Computed values

Compound; Symmetry; Case; Method; Remark; Result; expt.
TiBiSc2O6; No. 146; -; PET-OMat-S (machine-learned potential); -; mean atomic volume 13 Å^3/atom; -
W3MnCo4P4; No. 6; ε_biax = +1.6% in the (010) plane, all other strains zero; MACE-MPA-0 (machine-learned potential); -; "strain energy per atom 8.828 meV per atom; average in-plane stress (σxx + σyy)/2 (tensile > 0) 7.238 GPa"; -
PbGe2Se3; P-3m1; -; PW91; doubtful: it includes the strain energy of another functional's geometry; E_form -0.3 eV atom⁻¹; -
Ga3AlB2N6; No. 38; at 2 GPa; vdW-DF-cx; -; mean atomic volume 12 Å^3/atom; -
W3MoGeSi7; I4mm; +1.5% biaxial strain in the (110) plane; PBE; -; "length of lattice vector a 4.602 Å; cell parameter along the c axis 16.06 Å; density 8.956 g/cm3; ⟨dNN⟩ 2.635 Å; minimum first-shell coordination distance d_min of Si 2.614 Å; maximum distance from Si to its first-shell neighbors 2.755 Å"; -
TiPtSi; No. 62; -1.2% isotropic strain within the (100) plane; r2SCAN; -; "maximum distance from Ti to its first-shell neighbors 3.401 Å; (100) out-of-plane strain 1.107 %"; -
wurtzite gallium(III) nitride; No. 186; [1-100] axis strained uniaxially by +1%; GFN1-xTB (tight binding); -; mean atomic volume 13 Å^3/atom; unstrained GaN (P63mc): volume = 11.52 Å³/atom (diffraction)
TaNb4N5; Cm; +3% biaxial strain in the (001) plane, other dimensions held; r2SCAN; -; "⟨dNN⟩ 2.237 Å; minimum first-shell coordination distance d_min of Nb 2.235 Å; maximum distance from Nb to its first-shell neighbors 2.306 Å"; -
2H delafossite copper(I) aluminate; -; [0001] axis strained uniaxially by -3%; PBEsol; -; "length of lattice vector a 2.876 Å; cell parameter along the c axis 10.95 Å; density 5.191 g/cm3; ⟨dNN⟩ 1.833 Å; minimum first-shell coordination distance d_min of Cu 1.810 Å; maximum distance from Cu to its first-shell neighbors 1.810 Å"; "unstrained CuAlO2 (delafossite, 2H, P63/mmc): a = 2.863, c = 11.314 Å; unstrained CuAlO2 (rhombohedral, R-3m): density = 5.104 g/cm³ (X-ray)"
NaAgBr2; No. 156; at the lattice parameters of NaAgCl2; PBE; -; CBM effective mass 0.27 mₑ; -
HfTiSe4; I41/amd; -; PBEsol; -; mean atomic volume 25 Å^3/atom; -
WMoSSe3; No. 156; [11-20] axis strained uniaxially by -1.6%; GFN1-xTB (tight binding); -; mean atomic volume 19 Å^3/atom; -
ScB3N4; No. 25; at the lattice parameters of AlB3N4; r²SCAN+rVV10; -; calculated band gap Eg 0.0 eV; -
AlIn3P4; No. 215; -; LDA; -; E_form -0.3 eV atom⁻¹; -
NaCl-type strontium telluride; -; -; PBEsol; without LO-TO splitting; highest phonon wavenumber at q = 0 (without LO–TO splitting) 120 cm-1; -
Fe2SiP; No. 26; spin-restricted; PBE; -; "length of lattice vector a 2.867 Å; unit-cell parameter b 5.945 Å; cell parameter along the c axis 5.325 Å; density 6.247 g/cm3; ⟨dNN⟩ 2.263 Å"; -
Zn4GeSiO8; No. 82; -; PBE; -; calculated band gap Eg 2.2 eV; -
CdZnSSe; No. 160; -; Stillinger-Weber (force field); without LO-TO splitting; highest phonon wavenumber at q = 0 (without LO–TO splitting) 425 cm-1; -
Ru4GeSi3; No. 146; -1% isotropic strain within the (0001) plane; PET-OMAD-S (machine-learned potential); without LO-TO splitting; highest phonon wavenumber at q = 0 (without LO–TO splitting) 435 cm-1; -
B6NP3Sb2; No. 156; -; r2SCAN; -; mean atomic volume 13 Å^3/atom; -
rock-salt ScS; Fm-3m; -; LDA; -; "near-Fermi-level density of states (DOS, window half-width ≈ 0.2 eV) 0.479 states/eV per atom; Fermi-surface average of vF 7.830 10⁵ m/s; G_VRH 66.42 GPa; VRH-averaged elastic modulus E 169.0 GPa; C11 304.9 GPa; C12 33.19 GPa"; -
VFe2Si; No. 225; -; PBEsol; -; calculated band gap Eg 0.0 eV; -
CoCuMo2; No. 123; at the lattice parameters of CoCuAl2; PBEsol; doubtful; magnetic moment 0.3 Bohr magnetons per atom; -
GaS; -; sheet, +1% uniaxial strain in its plane, at right angles to a shortest lattice vector, other dimensions held; RPBE; -; IP 6.0 eV; -
Sc2GaAlO6; No. 146; -; PBE; -; CBM effective mass 2.30 mₑ; -
TiSn3S7Se; -; freestanding sheet; HSE03; -; calculated direct band gap 1.084 eV; -
SiGe3O8; No. 71; -2% isotropic strain within the (001) plane; LDA; -; CBM effective mass 0.34 mₑ; -
Si5C3Ge2; No. 44; [001] axis strained uniaxially by +3%; LDA; -; calculated band gap Eg 0.0 eV; -
Ba2HgFeS4; No. 123; ε_biax = +1% in the (110) plane, all other strains zero; HSEsol; -; magnetic moment 0.5 Bohr magnetons per atom; -
Cd2SSe; No. 6; [100] axis strained uniaxially by -1.5%; PBE; -; hole conductivity effective mass (directional harmonic mean) 0.277 mₑ; -
YbC6; No. 194; -2.25% isotropic strain within the (0001) plane; PET-OMat-S (machine-learned potential); -; "strain energy per atom 26.98 meV per atom; average in-plane stress (σxx + σyy)/2 (tensile > 0) -20.18 GPa"; -
AgMnO2; No. 194; -; PET-OMat-S (machine-learned potential); -; lowest ω_opt(Γ) (< 0 if imaginary) -312.1 cm-1; -